Measurements on InP (F-43m) find a bulk modulus of 72.3 GPa (zincblende, 300 K, derived from measured elastic stiffnesses). GFN1-xTB (tight binding) predicts that zinc-blende indium monophosphide (space group F-43m) has a bulk modulus K of 68 GPa. MACE-MPA-0 (machine-learned potential) predicts that C<sub>4</sub>Ta<sub>2</sub>TiV (space group P2/m) has a bulk modulus K of 320 GPa. PBEsol+D3(BJ) gives LuAl3O6 (space group R3) a bulk modulus K of 202 GPa. PBEsol gives cadmium tetraphosphide (space group P2<sub>1</sub>/c) a bulk modulus K of 65 GPa. MACE-MPA-0 (machine-learned potential) gives InAg7O4 (space group C2/m) a bulk modulus K of 41 GPa. SevenNet-l3i5 (machine-learned potential) gives IrNi<sub>2</sub>Si<sub>4</sub>Ti (space group Pm) a bulk modulus K of 153 GPa. PET-OMat-S (machine-learned potential) gives ordered Zn<sub>3</sub>P<sub>1.5</sub>As<sub>0.5</sub> (space group R-3m) a bulk modulus K of 67 GPa. PBEsol predicts that cubic zinc thioindate has a bulk modulus K of 77 GPa. PET-OMat-S (machine-learned potential) predicts that ordered Mg<sub>0.5</sub>Hg<sub>0.5</sub>Se (space group P3m1) has a bulk modulus K of 43 GPa. optB88-vdW gives hafnium(IV) telluride (space group Pa-3) a bulk modulus K of 70 GPa. MACE-MPA-0 (machine-learned potential) predicts that CrFe2Co (space group I4/mmm) has a bulk modulus K of 115 GPa. Experiment gives BaSnO3 (Pm-3m) a bulk modulus of 146 GPa (cubic, ceramic). PBE predicts that cubic BaSnO3 (space group Pm-3m) has a bulk modulus K of 119 GPa. PBEsol predicts that silver monohydride (space group P6<sub>3</sub>mc) has a bulk modulus K of 95 GPa. Experimentally, H2MnO2 (P-3m1) has a bulk modulus of 41 GPa (powder, neutron diffraction under pressure). rev-vdW-DF2 predicts that pyrochroite H<sub>2</sub>MnO<sub>2</sub> (remark: not the ground state) has a bulk modulus K of 52 GPa. EAM (force field) gives AgAl<sub>2</sub>Ti (space group P4/mmm) (remark: doubtful: it relaxed to a cell whose proportions differ from the given one's by over 8%) a bulk modulus K of 83 GPa. PET-OMAD-S (machine-learned potential) predicts that As<sub>2</sub>BGa (space group P-4m2) (cell parameters taken from GaBP<sub>2</sub>) has a bulk modulus K of 169 GPa.